Simulation summary

| Crystal | Symmetry | System | Method | Remark | Result | measured |
|---|---|---|---|---|---|---|
| C14H14Cl2N2OZn | P-1, no. 2 | - | HSE06+D3 | - | calculated band gap 2.83 eV | - |
| Sb4TeSe3Cl4 | P3m1, no. 156 | -2.4% equibiaxial strain in (0001), other strain components zero | DFT-LDA | - | calculated smallest direct gap 0.634 eV | - |
| ordered Zr0.5Ti0.5Se2 | P2/m, no. 10 | (001) biaxial strain, ε = -2% | vdW-DF-cx | - | density of states within about 0.2 eV of the Fermi level 0.217 states/eV per atom | - |
| Cr2O3 | Immm, no. 71 | magnetic ordering: UUD | r2SCAN meta-GGA | - | largest spin moment on one atom 2.400 μB; energy relative to the parallel start -28.83 meV per Cr atom | Cr2O3 (R-3c): ordered moment = 2.48 μB (for Cr, by spherical neutron polarimetry) |
| Al6AsN5 | P31m, no. 157 | - | DFT (PBEsol) | - | elastic constant C33 322.9 GPa; elastic constant C44 83.58 GPa; Poisson's ratio (Hill average) 0.264; longitudinal speed of sound in a polycrystal 9.034 km/s; transverse speed of sound in a polycrystal 5.117 km/s; elastic Debye temperature 741.2 K | - |
| Ta3Ti2W3 | Immm, no. 71 | under uniaxial strain of +0.8% in the [001] direction | r2SCAN meta-GGA | - | volume 16.9 Å³/atom | - |
| Sc5AgSe8 | I-4, no. 82 | - | vdW-DF2 | - | hole mass (harmonic mean over directions) 0.889 m_e | - |
| W2MnPd9 | P4/mmm, no. 123 | - | HSE06 hybrid DFT | - | density of states within about 0.4 eV of the Fermi level 0.355 states/eV per atom; spin polarisation near the Fermi level 69.77 %; largest spin moment on one atom 4.542 μB | - |
| Ga3B5N6Sb2 | Pm, no. 6 | under 7.5 GPa pressure | DFT (PBEsol) | - | volume 11.3 Å³/atom | - |
| CoPt | P-3m1, no. 164 | - | EAM (force field) | without LO-TO splitting | highest zone-center phonon 298 cm-1 | - |
| La2NiAl4Si2 | I4/mmm | - | DFT (PBEsol) | - | calculated band gap 0.00 eV | - |
| Sr3Ga3Ge2TaO14 | P321, no. 150 | (0001) biaxial strain, ε = +2% | r2SCAN+D3(BJ) | doubtful | hole mass (harmonic mean over directions) 3.084 m_e | - |